Simulation summary

- orthorhombic nickel monosilicide [Pnma], double counting: following, bands: pbesol, kelvin: 600: PBEsol+DMFT at 600 K, paramagnetic band gap of the paramagnetic state from DMFT 0.0 eV; vs expt.: NiSi (Pnma): band gap 0 eV (a metal, no gap)
- Ba2NF [R-3m]: r²SCANh calculated band gap 1.80 eV